Simulation summary

Crystal & Space group & System & Theory & Remark & Result & experiment \\
\hline
trigonal LaSc2Al3N6 & P3m1 & in the unit cell of YSc2Al3N6 & DFT-HSE06 & - & calculated band gap 0.00 eV & - \\
rhombohedral Ga3AlAs3Sb & R3m & - & PET-OMat-S (machine-learned potential) & - & lowest optical phonon at the zone centre (negative if imaginary) 41.94 cm⁻¹ & - \\
cubic Ti2RuRh & Fm-3m & - & RPA@r²SCAN & - & formation energy -0.73 eV per atom & - \\
orthorhombic ordered InP0.8Sb0.2 & Imm2 & - & DFT-PBEsol & - & lowest optical phonon at the zone centre (negative if imaginary) 39.26 cm⁻¹ & - \\
monoclinic NaICl2 & C2/c & - & DFT-PBEsol & doubtful & hole mass (harmonic mean over directions) 1.659 m_e & - \\
tetragonal B7N5P2 & I-4m2 & - & GFN1-xTB (tight binding) & doubtful & mean electron effective mass 1.69 electron masses & - \\
hexagonal ordered W0.5Mo0.5S2 & P-6m2 & uniaxially strained by -1% along [11-20] & r²SCAN+D3(BJ) & - & calculated band gap 1.04 eV & unstrained W0.5Mo0.5S2 (alloy, P63/mmc): band gap 1.4 eV (photoluminescence at ambient conditions) \\
tetragonal LaAgF4 & P4/mmm & - & DFT-r2SCAN & - & volume 15.9 Å³ per atom & - \\